Calculated properties

Formula	Symmetry	Theory	Remark	Result	experiment
IrRhAl2	P4/mmm	PBEsol	-	ρ × λ (directional average) 17.69 10⁻¹⁶ Ω m²; basal-plane ρλ 16.65 10⁻¹⁶ Ω m²; c-axis resistivity scaling figure of merit (ρ_0λ) 20.23 10⁻¹⁶ Ω m²; Hill-averaged Poisson ratio 0.305; v_L (polycrystal) 5.794 km s⁻¹; S-wave velocity of the polycrystalline material 3.072 km s⁻¹	-
tetragonal MoRu2Al	P4/mmm, No. 123	PBEsol	-	ρ × λ (directional average) 10.27 10⁻¹⁶ Ω m²; basal-plane ρλ 11.82 10⁻¹⁶ Ω m²; c-axis resistivity scaling figure of merit (ρ_0λ) 8.131 10⁻¹⁶ Ω m²; Hill-averaged Poisson ratio 0.326; v_L (polycrystal) 6.447 km s⁻¹; S-wave velocity of the polycrystalline material 3.274 km s⁻¹	-
hexagonal InCu2Sb	P-6m2, No. 187	PBEsol	-	ρ × λ (directional average) 11.09 10⁻¹⁶ Ω m²; basal-plane ρλ 9.915 10⁻¹⁶ Ω m²; c-axis resistivity scaling figure of merit (ρ_0λ) 14.55 10⁻¹⁶ Ω m²; Hill-averaged Poisson ratio 0.308; v_L (polycrystal) 4.226 km s⁻¹; S-wave velocity of the polycrystalline material 2.225 km s⁻¹	-
PdAgSnSb	P3m1	PBEsol	-	ρ × λ (directional average) 11.72 10⁻¹⁶ Ω m²; basal-plane ρλ 10.16 10⁻¹⁶ Ω m²; c-axis resistivity scaling figure of merit (ρ_0λ) 16.89 10⁻¹⁶ Ω m²; Hill-averaged Poisson ratio 0.366; v_L (polycrystal) 3.754 km s⁻¹; S-wave velocity of the polycrystalline material 1.723 km s⁻¹	-
tetragonal RuIrCuAl	P4mm, No. 99	r2SCAN	-	ρ × λ (directional average) 10.04 10⁻¹⁶ Ω m²; basal-plane ρλ 7.812 10⁻¹⁶ Ω m²; c-axis resistivity scaling figure of merit (ρ_0λ) 23.37 10⁻¹⁶ Ω m²; Hill-averaged Poisson ratio 0.305; v_L (polycrystal) 5.534 km s⁻¹; S-wave velocity of the polycrystalline material 2.929 km s⁻¹	-
orthorhombic CuAl	Pmmn, No. 59	PBEsol	doubtful	ρ × λ (directional average) 10.75 10⁻¹⁶ Ω m²	-
hcp Sc	P63/mmc	PBEsol	-	ρ × λ (directional average) 8.695 10⁻¹⁶ Ω m²; basal-plane ρλ 13.58 10⁻¹⁶ Ω m²; c-axis resistivity scaling figure of merit (ρ_0λ) 5.057 10⁻¹⁶ Ω m²; Hill-averaged Poisson ratio 0.250; v_L (polycrystal) 5.720 km s⁻¹; S-wave velocity of the polycrystalline material 3.302 km s⁻¹	Poisson's ratio 0.279 (polycrystal, 295 K), longitudinal speed of sound 5.57 km/s (polycrystal, transducer transit time), transverse speed of sound 3.07 km/s (polycrystal, transducer transit time)
MoNbSi	P3m1	PBEsol	-	ρ × λ (directional average) 8.237 10⁻¹⁶ Ω m²; basal-plane ρλ 8.288 10⁻¹⁶ Ω m²; c-axis resistivity scaling figure of merit (ρ_0λ) 8.136 10⁻¹⁶ Ω m²; Hill-averaged Poisson ratio 0.385; v_L (polycrystal) 5.698 km s⁻¹; S-wave velocity of the polycrystalline material 2.467 km s⁻¹	-
trigonal Ru2Rh	P-3m1, No. 164	PBEsol	-	ρ × λ (directional average) 4.301 10⁻¹⁶ Ω m²; basal-plane ρλ 3.618 10⁻¹⁶ Ω m²; c-axis resistivity scaling figure of merit (ρ_0λ) 6.912 10⁻¹⁶ Ω m²; Hill-averaged Poisson ratio 0.240; v_L (polycrystal) 6.881 km s⁻¹; S-wave velocity of the polycrystalline material 4.025 km s⁻¹	-
trigonal AgCuIn2	P-3m1, No. 164	PBEsol	-	ρ × λ (directional average) 8.111 10⁻¹⁶ Ω m²; basal-plane ρλ 7.786 10⁻¹⁶ Ω m²; c-axis resistivity scaling figure of merit (ρ_0λ) 8.851 10⁻¹⁶ Ω m²; Hill-averaged Poisson ratio 0.421	-
tetragonal Ti2MoRu	P4/mmm, No. 123	r2SCAN	-	ρ × λ (directional average) 6.943 10⁻¹⁶ Ω m²; basal-plane ρλ 6.334 10⁻¹⁶ Ω m²; c-axis resistivity scaling figure of merit (ρ_0λ) 8.594 10⁻¹⁶ Ω m²; Hill-averaged Poisson ratio 0.327; v_L (polycrystal) 6.198 km s⁻¹; S-wave velocity of the polycrystalline material 3.145 km s⁻¹	-
hexagonal TaVN2	P-6m2, No. 187	PBEsol	-	ρ × λ (directional average) 19.15 10⁻¹⁶ Ω m²; basal-plane ρλ 21.62 10⁻¹⁶ Ω m²; c-axis resistivity scaling figure of merit (ρ_0λ) 15.59 10⁻¹⁶ Ω m²; Hill-averaged Poisson ratio 0.249; v_L (polycrystal) 7.410 km s⁻¹; S-wave velocity of the polycrystalline material 4.283 km s⁻¹	-
HfWC	P3m1	r2SCAN	-	ρ × λ (directional average) 57.40 10⁻¹⁶ Ω m²; basal-plane ρλ 57.99 10⁻¹⁶ Ω m²; c-axis resistivity scaling figure of merit (ρ_0λ) 56.27 10⁻¹⁶ Ω m²; Hill-averaged Poisson ratio 0.279; v_L (polycrystal) 5.339 km s⁻¹; S-wave velocity of the polycrystalline material 2.956 km s⁻¹	-
trigonal TiMo2	P-3m1, No. 164	r2SCAN	-	ρ × λ (directional average) 7.009 10⁻¹⁶ Ω m²; basal-plane ρλ 6.859 10⁻¹⁶ Ω m²; c-axis resistivity scaling figure of merit (ρ_0λ) 7.330 10⁻¹⁶ Ω m²; Hill-averaged Poisson ratio 0.348; v_L (polycrystal) 5.976 km s⁻¹; S-wave velocity of the polycrystalline material 2.884 km s⁻¹	-
hexagonal VB2	-	r2SCAN	-	ρ × λ (directional average) 7.231 10⁻¹⁶ Ω m²; basal-plane ρλ 7.932 10⁻¹⁶ Ω m²; c-axis resistivity scaling figure of merit (ρ_0λ) 6.146 10⁻¹⁶ Ω m²; Hill-averaged Poisson ratio 0.164; v_L (polycrystal) 11.10 km s⁻¹; S-wave velocity of the polycrystalline material 7.034 km s⁻¹	-
trigonal HfZrCN	P3m1, No. 156	PBEsol	-	ρ × λ (directional average) 13.85 10⁻¹⁶ Ω m²; basal-plane ρλ 21.42 10⁻¹⁶ Ω m²; c-axis resistivity scaling figure of merit (ρ_0λ) 8.118 10⁻¹⁶ Ω m²; Hill-averaged Poisson ratio 0.240; v_L (polycrystal) 6.719 km s⁻¹; S-wave velocity of the polycrystalline material 3.932 km s⁻¹	-
tetragonal WIr2Cu	P4/mmm, No. 123	PBEsol	-	ρ × λ (directional average) 5.919 10⁻¹⁶ Ω m²; basal-plane ρλ 5.143 10⁻¹⁶ Ω m²; c-axis resistivity scaling figure of merit (ρ_0λ) 8.483 10⁻¹⁶ Ω m²; Hill-averaged Poisson ratio 0.292; v_L (polycrystal) 5.020 km s⁻¹; S-wave velocity of the polycrystalline material 2.720 km s⁻¹	-
tetragonal AgRu3	I4/mmm, No. 139	PBEsol	-	ρ × λ (directional average) 5.768 10⁻¹⁶ Ω m²; basal-plane ρλ 4.558 10⁻¹⁶ Ω m²; c-axis resistivity scaling figure of merit (ρ_0λ) 12.29 10⁻¹⁶ Ω m²; Hill-averaged Poisson ratio 0.293; v_L (polycrystal) 6.082 km s⁻¹; S-wave velocity of the polycrystalline material 3.293 km s⁻¹	-
rhombohedral ZrTaSi2	R-3m, No. 166	PBEsol	-	ρ × λ (directional average) 12.86 10⁻¹⁶ Ω m²; basal-plane ρλ 12.66 10⁻¹⁶ Ω m²; c-axis resistivity scaling figure of merit (ρ_0λ) 13.29 10⁻¹⁶ Ω m²; Hill-averaged Poisson ratio 0.320; v_L (polycrystal) 5.370 km s⁻¹; S-wave velocity of the polycrystalline material 2.764 km s⁻¹	-
tetragonal TiCuAl2	P4/mmm, No. 123	PBEsol	-	ρ × λ (directional average) 10.80 10⁻¹⁶ Ω m²; basal-plane ρλ 9.632 10⁻¹⁶ Ω m²; c-axis resistivity scaling figure of merit (ρ_0λ) 14.27 10⁻¹⁶ Ω m²; Hill-averaged Poisson ratio 0.259; v_L (polycrystal) 6.825 km s⁻¹; S-wave velocity of the polycrystalline material 3.890 km s⁻¹	-
tetragonal Mo2RuCu	P4mm, No. 99	PBEsol	-	ρ × λ (directional average) 9.951 10⁻¹⁶ Ω m²; basal-plane ρλ 9.784 10⁻¹⁶ Ω m²; c-axis resistivity scaling figure of merit (ρ_0λ) 10.30 10⁻¹⁶ Ω m²; Hill-averaged Poisson ratio 0.390; v_L (polycrystal) 5.732 km s⁻¹; S-wave velocity of the polycrystalline material 2.439 km s⁻¹	-
TiMoN	P3m1	PBEsol	-	ρ × λ (directional average) 11.33 10⁻¹⁶ Ω m²; basal-plane ρλ 11.70 10⁻¹⁶ Ω m²; c-axis resistivity scaling figure of merit (ρ_0λ) 10.66 10⁻¹⁶ Ω m²; Hill-averaged Poisson ratio 0.270; v_L (polycrystal) 7.630 km s⁻¹; S-wave velocity of the polycrystalline material 4.283 km s⁻¹	-
trigonal TiWC	P3m1, No. 156	r2SCAN	-	ρ × λ (directional average) 52.35 10⁻¹⁶ Ω m²; basal-plane ρλ 56.20 10⁻¹⁶ Ω m²; c-axis resistivity scaling figure of merit (ρ_0λ) 46.05 10⁻¹⁶ Ω m²; Hill-averaged Poisson ratio 0.279; v_L (polycrystal) 6.351 km s⁻¹; S-wave velocity of the polycrystalline material 3.516 km s⁻¹	-
tetragonal NbRuPtCu	P4mm, No. 99	PBEsol	-	ρ × λ (directional average) 26.38 10⁻¹⁶ Ω m²; basal-plane ρλ 27.23 10⁻¹⁶ Ω m²; c-axis resistivity scaling figure of merit (ρ_0λ) 24.82 10⁻¹⁶ Ω m²; Hill-averaged Poisson ratio 0.345	-